| Compound | Symmetry | System | Functional | Remark | Result | expt. |
|---|---|---|---|---|---|---|
| CBrN | Pmmn | at 1.5 GPa | HSE06+D3 | - | average volume per atom 20.4 Å3/atom | - |
| Cd2SiGeP3Sb | P1 | - | HSE06 | - | calculated direct gap E<sub>g</sub>,dir 1.394 eV | - |
| Zn<sub>3</sub>Al<sub>2</sub>O<sub>6</sub> | R3m, No. 160 | - | r²SCAN | - | elastic Debye temperature θ<sub>D</sub> 520.9 K | - |
| Sr<sub>3</sub>MnO | Pm-3m, No. 221 | - | PET-OMat-S (machine-learned potential) | - | Hill shear modulus 17.07 GPa; VRH Young's modulus 43.19 GPa; C<sub>11</sub> 41.52 GPa; C<sub>12</sub> 25.30 GPa; C<sub>44</sub> 27.94 GPa; isotropic Poisson ratio (VRH) 0.266 | - |
| ordered KAl<sub>0.5</sub>Ga<sub>0.5</sub>Se<sub>2</sub> | C2, No. 5 | C2 chemical order, 100% hetero-pairs | PET-OMAD-S (machine-learned potential) | - | average volume per atom 29.1 Å3/atom | - |
| Ba<sub>2</sub>GaNbO<sub>6</sub> | P4/mmm, No. 123 | -2.4% [100] uniaxial strain, lateral dimensions fixed | DD-RSH-CAM | - | calculated band gap 3.07 eV | - |
| ReSTe | F-43m, No. 216 | - | r²SCAN | - | calculated band gap 0.25 eV | - |
| Y<sub>3</sub>Ni<sub>2</sub>Ag<sub>3</sub> | P-62m, No. 189 | (0001) biaxial strain, ε = -1% | r²SCAN | - | calculated band gap 0.00 eV | - |
| Pd4FeNi4 | I4/mmm | - | EV93 | - | density of states N(E) averaged over approximately E<sub>F</sub> ± 0.2 eV 0.831 states/eV per atom; near-E<sub>F</sub> spin polarization -67.22 %; maximum site-projected spin moment 3.099 μ_B | - |
| MgTe | Fm-3m, No. 225 | +1% uniaxial strain parallel to [001] | HSE06 | - | average volume per atom 26.1 Å3/atom | unstrained MgTe (P63mc): volume 32.42 Å³/atom (diffraction) |
| C40 MoSi<sub>2</sub> | - | (10-10) biaxial strain, ε = -0.8% | PET-OMat-S+D3(BJ) (machine-learned potential) | - | average volume per atom 12.9 Å3/atom | unstrained MoSi2 (I4/mmm): volume 13.42 Å³/atom (diffraction) |
| Hf<sub>6</sub>TiMnPd<sub>4</sub> | I4mm, No. 107 | - | PBEsol | not the ground state | average volume per atom 17.8 Å3/atom | - |
| BaCa<sub>2</sub>GaO<sub>4</sub>F | I4/mcm, No. 140 | - | PBEsol | - | ΔE<sub>f</sub> -2.92 eV/atom | - |
| Sr<sub>2</sub>PI | R-3m, No. 166 | - | TASK | - | CBM effective mass 0.48 m_e | - |
| PCl<sub>2</sub> | P-1, No. 2 | - | vdW-DF-C09 | - | compression modulus 15 GPa | - |
| Mg2AgAl | P63/mmc | on the lattice of Mg2CuAl | r²SCAN | - | density of states N(E) averaged over approximately E<sub>F</sub> ± 0.2 eV 0.257 states/eV per atom | - |